First-principles data

Calculations on Ga₂PN (P4̄m2) with PBE yield a volume per atom of 16.0 A^3/atom.

As measured, Hf2Ga (I4/mcm) has a volume of 19.74 Å³/atom (diffraction). With PBE, we obtain for intermetallic Hf₂Ga (I4/mcm) a volume per atom of 19.8 A^3/atom.

With LDA, we obtain for indium aluminum gallium antimonide (InAl₃GaSb₅) (Pm) a volume per atom of 29.3 A^3/atom.

Experiment gives Pd (Fm-3m) a volume of 14.75 Å³/atom (diffraction). With MACE-MPA-0 (machine-learned potential), we obtain for face-centered cubic Pd a volume per atom of 15.5 A^3/atom.

Calculations on SnSi3Ge4 (Fmm2) with SevenNet-l3i5 (machine-learned potential) yield a volume per atom of 23.6 A^3/atom.

With PBE, we obtain for BaSrCoNiO5 (Pmmm) a volume per atom of 13.1 A^3/atom.

With MACE-MPA-0+D3(BJ) (machine-learned potential), we obtain for Se₂S (C2) (remark: doubtful: it relaxed to a cell whose proportions differ from the given one's by over 8%) a volume per atom of 27.8 A^3/atom.

With SevenNet-l3i5 (machine-learned potential), we obtain for SrPbS₂O₆ (Pm) a volume per atom of 15.2 A^3/atom.